Calculated properties

| Crystal | Symmetry | Case | Method | Result | observed |
|---|---|---|---|---|---|
| Ga$_4$BP$_4$Sb | R3m | at 6 GPa | LDA | cell volume per atom 18.3 Å^3/atom | - |
| Ti$_2$TaGe$_3$ | Pmmm | - | PBEsol+DMFT | calculated energy gap 0.00 eV | - |
| orthorhombic InS | - | - | optB88-vdW | calculated energy gap 1.07 eV | band gap = 1.9 eV (single crystal, 300 K, optical measurements) |
| In5AlP4Sb2 | P3m1 | - | SevenNet-l3i5 (machine-learned potential) | B$_0$ 50 GPa | - |
| K$_2$SO$_3$ | P$\bar{3}$m1 | - | PBEsol | formation energy from the elements -1.79 eV per atom | formation enthalpy = -267.7 kcal/mol (291 K) |
| BaSrCa$_2$Cu | P4/mmm | - | PBEsol+D3(BJ) | average DOS within approximately ±0.2 eV of the Fermi level 0.999 states/eV per atom | - |
| orthorhombic perovskite KNbO$_3$ | - | [001]–[100] shear strain: +1.12% | evGW0@r2SCAN | calculated lowest direct band-gap energy E$_{dir}$ 4.742 eV | - |
| BiSF | P63mc | - | PBEsol | cell volume per atom 21.2 Å^3/atom | - |